DFT results

zinc-blende SiGe
functional: DFT (PBE)
calculated smallest valence-to-conduction band gap at the same k-point: 1.282 eV

cubic CoTi intermetallic in Pm-3m, no. 221, at 6 GPa
functional: DFT (PBEsol)
V/N: 12.2 Å³ per atom

Nb3Co3GeSi2 in P-6
functional: WC
calculated energy gap: 0.00 eV

hexagonal CaKCO3F in P-6m2, no. 187, biaxial ε∥ = -2%, (0001) plane
functional: PET-MAD-S 1.6 (machine-learned potential)
elastic strain energy: 5.133 meV per atom
average in-plane normal stress (+ tensile, − compressive): -3.047 GPa

In5P3As2 in Cm, -1.2% uniaxial strain along [010]
functional: GFN1-xTB (tight binding)
V/N: 27.0 Å³ per atom

hexagonal CaZn5 intermetallic in P6/mmm, no. 191
functional: rSCAN
N(E) within ~0.2 eV of EF: 0.311 states/eV per atom

Ba2ZnS3 in Pnma
functional: WC
calculated smallest valence-to-conduction band gap at the same k-point: 1.931 eV
experimental value: band gap = 3.18 eV (powder, optical absorption spectrum)

rhombohedral InAl intermetallic in R-3m, no. 166
functional: DFT (PBEsol)
V/N: 21.0 Å³ per atom

monoclinic magnesium metagermanate (MgGeO3) in C2/m, no. 12, biaxial ε∥ = +1.5%, (001) plane
functional: DFT (PBEsol)
elastic strain energy: 2.175 meV per atom
average in-plane normal stress (+ tensile, − compressive): 2.259 GPa

hexagonal indium monotelluride (InTe) in P6_3/mmc, no. 194
functional: DFT-LDA
GH: 13.34 GPa
Young's modulus (Voigt–Reuss–Hill average): 33.85 GPa
elastic tensor component C11: 57.53 GPa
elastic tensor component C12: 18.47 GPa
elastic tensor component C13: 11.18 GPa
elastic tensor component C33: 33.20 GPa

triclinic copper tungsten sulfide CuWS4 in P-1, no. 2
functional: DFT (PBE)
N(E) within ~0.4 eV of EF: 0.439 states/eV per atom

Ge2Si in Fm-3m
functional: PET-OMat-S (machine-learned potential)
lowest zone-centre optic mode frequency (negative when imaginary): 146.3 cm-1

Zr2CSi in Pmmn, at 1.5 GPa
functional: DFT-LDA
N(E) within ~0.2 eV of EF: 0.268 states/eV per atom

tetragonal strontium titanium niobium oxide Sr2TiNbO6 in P4/mmm, no. 123
functional: PET-MAD-S 1.6 (machine-learned potential)
V/N: 12.6 Å³ per atom

MoWCrN3 in P3m1
functional: DFT (r2SCAN)
remark: doubtful: the cells may be in different spin or electronic states, so their differences needn't come from the stated change
theoretical density: 10.82 g/cm3
mean nearest-neighbour distance: 2.114 Å
a-axis lattice constant: 2.829 Å
c-axis lattice parameter: 8.271 Å

hexagonal cesium lithium oxide CsLiO in P6_3/mmc, no. 194
functional: MACE-MPA-0 (machine-learned potential)
heat of formation: -1.26 eV/atom